CdPSeO2 (C2/m, no. 12) by rVV10 -> cell volume per atom 18.9 Å³/atom
CaCsP (P4/nmm, no. 129), biaxially strained by +0.5% in the (001) plane by PET-OMat-S (machine-learned potential) -> cell volume per atom 35.7 Å³/atom
Ge2Si (Fm-3m, no. 225) by DFT-HSE06 (remark: doubtful: it relaxed to a cell whose proportions differ from the given one's by over 8%) -> cell volume per atom 19.4 Å³/atom
PtBa3O4 (I4/mmm, no. 139), biaxially strained by -0.5% in the (001) plane by r²SCAN+SOC -> cell volume per atom 18.1 Å³/atom
In2Al3As2Sb3 (R3m), -3% biaxial strain in the (0001) plane by DFT-PBEsol -> cell volume per atom 27.5 Å³/atom
MgAg2SiO4 (I-42m, no. 121) by N12 -> cell volume per atom 12.6 Å³/atom
BaPdAlSi2 (I4mm) by optB88-vdW -> cell volume per atom 21.4 Å³/atom
Sn2Au3AgPd6 (Cm, no. 8) by MS-PBEl -> cell volume per atom 16.3 Å³/atom
CdZnBe2Se4 (Pc, no. 7) by HSEsol -> cell volume per atom 20.4 Å³/atom
RuNb3TaN5 (P3m1, no. 156) by TM -> cell volume per atom 10.8 Å³/atom
SnCaO3 (Cmcm, no. 63), +2% [100] uniaxial strain by r²SCAN+D3(BJ)-ATM -> cell volume per atom 12.2 Å³/atom; vs lab value: unstrained SnCaO3 (Pm-3m): volume = 10.97 Å³/atom (diffraction)
LaKO2 (P6_3/mmc, no. 194) by r²SCAN+D3(BJ)-ATM -> cell volume per atom 18.5 Å³/atom; vs lab value: LaKO2 (R-3m): volume = 18.49 Å³/atom (diffraction)
AuKRbAs (Ama2, no. 40) by PET-OMAD-S (machine-learned potential) -> cell volume per atom 30.3 Å³/atom
Al4HgIn3Zn4 (I4mm, no. 107) by PET-OMAD-S (machine-learned potential) -> cell volume per atom 18.8 Å³/atom
Na2SnGeBr6 (R3) by DFT-HSE06 (remark: doubtful: the cell's symmetry or starting geometry may have kept it from a lower structure) -> cell volume per atom 31.6 Å³/atom
GaCuCl4 (I-4, no. 82), biaxially strained by -1% in the (001) plane by DFT-PBEsol -> cell volume per atom 24.9 Å³/atom; vs lab value: unstrained GaCuCl4 (P-42c): volume = 24.90 Å³/atom (288 K, diffraction)
Ti2Ba3O7 (Fmm2, no. 42), 2.5 GPa by rigid-ion Morse (force field) (remark: doubtful) -> cell volume per atom 14.0 Å³/atom
ScInO3 (Imma, no. 74) by DFT-PBEsol -> cell volume per atom 12.1 Å³/atom
Ca4GeSe5 (I4) by PET-OMAD-S (machine-learned potential) -> cell volume per atom 24.8 Å³/atom
CuMgCa (P4/nmm, no. 129) by DFT-PBEsol -> cell volume per atom 22.5 Å³/atom
ZnCr2 (I4/mmm, no. 139) by PET-OMat-S (machine-learned potential) (remark: not the ground state) -> cell volume per atom 12.8 Å³/atom
GaInN2 (P3m1, no. 156), -2% [0001] uniaxial strain by DFT-r2SCAN -> cell volume per atom 13.4 Å³/atom
Al2PdIr2FeTi2 (P-4m2, no. 115) by DFT-r2SCAN -> cell volume per atom 14.0 Å³/atom
RuP4 (C222_1, no. 20) by SevenNet-0 (machine-learned potential) -> cell volume per atom 15.6 Å³/atom; vs lab value: RuP4 (P-1): volume = 15.44 Å³/atom (diffraction)